Calculated properties

At the GLLB-SC level, Al3B4N7 in Cm (at 2 GPa) shows an electron effective mass of 0.48 electron masses. In experiments on unstrained MgO (rocksalt, Fm-3m), the highest zone-centre phonon is 396.5 cm⁻¹ (single crystal, 295 K, infrared reflectance). At the SCAN level, zinc-blende magnesium monoxide (on the lattice of ZnO) (remark: without LO-TO splitting) shows a highest zone-center phonon of 516 cm⁻¹. At the SevenNet-0 (machine-learned potential) level, FeCoC2 in Pmc21 (remark: doubtful: it relaxed to a cell whose proportions differ from the given one's by over 8%; without LO-TO splitting) shows a highest zone-center phonon of 794 cm⁻¹. Experiment gives unstrained KHF2 (I4/mcm) a volume of 13.68 Å³/atom (diffraction). At the PBE level, KHF2 (potassium acid fluoride) in I4/mcm (+1.2% biaxial strain in the (110) plane) shows a volume of 14.5 Å³ per atom. In the lab, unstrained InSb (zinc blende, F-43m) shows a highest zone-centre phonon of 180 cm⁻¹ (Raman spectroscopy). At the PET-OMat-S (machine-learned potential) level, zinc-blende indium monoantimonide in F-43m (+2% biaxial strain in the (001) plane) (remark: without LO-TO splitting) shows a highest zone-center phonon of 159 cm⁻¹. At the r²SCAN level, Ge3Sn3N8 in P-6 shows a volume of 14.3 Å³ per atom. At the MACE-MPA-0 (machine-learned potential) level, stannite copper manganese tin sulfide (-0.75% uniaxial strain along [100]) shows an energy relative to the unstrained cell of 0.113 meV/atom and a uniaxial stress, positive in tension of -0.239 GPa. At the MACE-MPA-0 (machine-learned potential) level, Zn5S3SeTe in R3m shows a volume of 22.7 Å³ per atom. According to PET-OMat-S (machine-learned potential), SnSiGe2 in P3m1 (P3m1 order with 75% unlike pairs) has an energy relative to the P31m order of 20.40 meV/atom. At the vdW-DF-cx level, In2GaSb3 in Imm2 (+3.6% uniaxial strain along [100]) shows a uniaxial stress, positive in tension of 1.885 GPa. At the PBEsol level, NbMo in Cmmm shows a formation energy of -0.09 eV per atom. At the PET-OMat-S (machine-learned potential) level, Ta5NbN6 in Imm2 (+0.8% biaxial strain in the (001) plane) shows a volume of 11.7 Å³ per atom. At the rVV10 level, WSeTe in P-3m1 shows a formation energy of -0.19 eV per atom. At the AM05 level, a two-dimensional (2D) nanosheet of InS (indium(II) sulfide) (-2.4% uniaxial strain along a shortest lattice vector) shows an electron effective mass of 0.25 electron masses. At the PBE level, SrCaO2 in P4/mmm shows a formation energy of -2.80 eV per atom. At the PBEsol level, TaC (tantalum(IV) carbide) in P63mc shows a density of states within about 0.4 eV of the Fermi level of 0.374 states/eV per atom. According to PET-MAD-S 1.6 (machine-learned potential), PtPdTe2Se2 in P3m1 (+1% uniaxial strain along [11-20]) has an energy relative to the unstrained cell of 0.650 meV/atom and a uniaxial stress, positive in tension of 0.899 GPa. At the PBEsol level, In2Ga2P3Sb in Cmm2 (Ima2 order) shows an energy relative to the Amm2 order of -2.502 meV/atom. Experimentally, InP (F-43m) has a volume of 25.27 Å³/atom (diffraction). According to PET-OMAD-S (machine-learned potential), rock-salt indium monophosphide in Fm-3m has a volume of 20.4 Å³ per atom. In the lab, AlSb (F-43m) shows a volume of 28.86 Å³/atom (diffraction). At the PBE level, AlSb in F-43m shows a volume of 30.1 Å³ per atom. According to LDA, Al5InSb6 in P31m (-2% biaxial strain in the (0001) plane) has a strain normal to the (0001) plane of 1.059 %. Experimentally, GeS (Pnma) has a smallest direct gap of 1.6 eV (single crystal, room-temperature absorption). At the HSE06@PBE level, orthorhombic germanium(II) sulfide in Pnma shows a calculated smallest direct gap of 1.773 eV. According to rev-vdW-DF2, GeSn3O4 in P4mm has a density of 6.020 g/cm³, a mean distance to the nearest neighbour of 2.192 Å, a lattice constant a of 3.788 Å, a lattice constant c of 9.475 Å and a mean distance from the Ge site to its 4 nearest neighbours of 2.127 Å. According to PW91, CoGe (cobalt monogermanide) in F-43m (remark: doubtful: it includes the strain energy of another functional's geometry) has an energy relative to the C2/m structure of 666.9 meV/atom.